Calculations on SrLa2Se4 in I-42d with DFT-HSE06 yield a theoretical direct band gap of 2.65 eV.
With DFT-HSE06, we obtain for Cd1 Mg1 S1 Se1 in Pna21 a theoretical direct band gap of 2.89 eV.
With DFT-HSE06, we obtain for monoclinic Bi2Te2O5(TeO3)2 a theoretical direct band gap of 4.20 eV, a theoretical density of 6.76 g/cm^3 and an energy above the convex hull of competing phases of -4 meV atom⁻¹. Experimentally, Bi2Te2O5(TeO3)2 (chekhovichite, P21) has a density of 7.005 g/cm³ (from X-ray cell).
Calculations on GdTb(PO4)2 in I-4m2 with DFT-HSE06 (remark: 4f levels left out) yield a theoretical direct band gap of 7.82 eV.
With DFT-HSE06, we obtain for Br1 Mo1 Te4 in P-1 a theoretical direct band gap of 1.38 eV.
Calculations on Ba1 O3 Si1 in P212121 with DFT-HSE06 yield a theoretical direct band gap of 6.50 eV.
With DFT-HSE06, we obtain for O1 P1 Sm1 Zn1 in R-3m (remark: 4f levels left out) a theoretical direct band gap of 2.16 eV and a theoretical band gap with SOC of 1.99 eV.
With DFT-HSE06, we obtain for La2MgTiO6 in P21/c a theoretical direct band gap of 5.01 eV, a theoretical band gap with SOC of 4.99 eV, a theoretical density of 6.10 g/cm^3 and an energy above the convex hull of competing phases of -7 meV atom⁻¹.
With HSEsol, we obtain for Cd2 Mg2 Se3 Te1 in C2 a theoretical direct band gap of 2.29 eV, a theoretical band gap with SOC of 2.12 eV, a theoretical density of 4.67 g/cm^3 and an energy above the convex hull of competing phases of 51 meV atom⁻¹.
With HSE06+D3, we obtain for Nd2O2Se in P-3m1 (remark: 4f levels left out) a theoretical direct band gap of 3.70 eV and a theoretical band gap with SOC of 2.99 eV.
With DFT-HSE06, we obtain for Mg2Zr5O12 in P-1 a theoretical direct band gap of 5.73 eV.
With HSE06+D3, we obtain for Ga2 Sn1 Te1 in I-42d a theoretical direct band gap of 0.88 eV, a theoretical band gap with SOC of 0.68 eV, a theoretical density of 5.58 g/cm^3 and an energy above the convex hull of competing phases of 46 meV atom⁻¹.
With DFT-r2SCAN, we obtain for LiNb2O5 in P-1 a theoretical direct band gap of 0.06 eV.
With DFT-HSE06, we obtain for NbO(AsO4) in P4/nmm a theoretical direct band gap of 5.49 eV.
With DFT-HSE06, we obtain for RbScO2 in P63/mmc a theoretical direct band gap of 5.56 eV and a theoretical band gap with SOC of 5.08 eV.
Calculations on As1 Ge2 P3 Zn2 in C2 with DFT-r2SCAN yield a theoretical direct band gap of 1.51 eV.
Calculations on BaPdS2 in Cmcm with DFT-HSE06 yield a theoretical direct band gap of 1.50 eV, a theoretical density of 4.93 g/cm^3 and an energy above the convex hull of competing phases of -4 meV atom⁻¹.
Calculations on ilmenite-type ZnGeO3 in R-3 with DFT-HSE06 yield a theoretical direct band gap of 4.61 eV.
Calculations on Al2 Cu2 Se3 Te1 in C2 with DFT-HSE06 yield a theoretical direct band gap of 2.09 eV.
With DFT-HSE06, we obtain for B1 C1 Li1 in P63/mmc a theoretical direct band gap of 1.94 eV.
With B3LYP, we obtain for CdZn2O3 in Cc a theoretical direct band gap of 2.01 eV, a theoretical band gap with SOC of 2.01 eV, a theoretical density of 5.92 g/cm^3 and an energy above the convex hull of competing phases of 26 meV atom⁻¹.
With DFT-HSE06, we obtain for Hg2 Mg1 Se4 Zn1 in I-4 a theoretical direct band gap of 1.35 eV.
Calculations on defect chalcopyrite CdIn2Te4 with DFT-HSE06 yield a theoretical direct band gap of 1.67 eV and a theoretical band gap with SOC of 1.36 eV. When it is measured, the smallest direct gap is 1.25 eV and the band gap is 1.27 eV (optical absorption).
Calculations on Al2 Ge1 Mg1 N4 in I-42m with DFT-HSE06 yield a theoretical direct band gap of 4.71 eV and a theoretical band gap with SOC of 4.70 eV.
Calculations on Pb2PtO4 in P42/mbc with DFT-HSE06 yield a theoretical direct band gap of 1.88 eV, a theoretical density of 9.55 g/cm^3 and an energy above the convex hull of competing phases of -23 meV atom⁻¹.
Calculations on Ag2 Cd1 Ge1 Se1 Te3 in Cm with DFT-HSE06 yield a theoretical direct band gap of 0.64 eV.
With DFT-HSE06, we obtain for zircon-type TmPO4 (remark: 4f levels left out) a theoretical direct band gap of 8.20 eV.
Calculations on Ag1 Al1 Mg2 Te4 in I-42m with DFT-HSE06 yield a theoretical direct band gap of 2.63 eV and a theoretical band gap with SOC of 2.40 eV.
Calculations on Sb1 Sc1 Te3 in Pnma with HSE06+D3 yield a theoretical direct band gap of 1.13 eV, a theoretical density of 6.08 g/cm^3 and an energy above the convex hull of competing phases of 29 meV atom⁻¹.
With r2SCANh, we obtain for tetragonal CuCr2O4 in I41/amd a theoretical direct band gap of 1.56 eV, a theoretical density of 5.50 g/cm^3 and an energy above the convex hull of competing phases of 7 meV atom⁻¹. In the lab, it shows a density of 5.4 g/cm³ (tetragonal, 298 K).
With DFT-HSE06, we obtain for ZnInAlO4 in Cmcm a theoretical direct band gap of 3.53 eV, a theoretical band gap with SOC of 3.35 eV, a theoretical density of 5.59 g/cm^3 and an energy above the convex hull of competing phases of 94 meV atom⁻¹.
Calculations on Ca1 Ga2 O4 in P21/m with DFT-HSE06 yield a theoretical direct band gap of 5.18 eV and a theoretical band gap with SOC of 5.18 eV.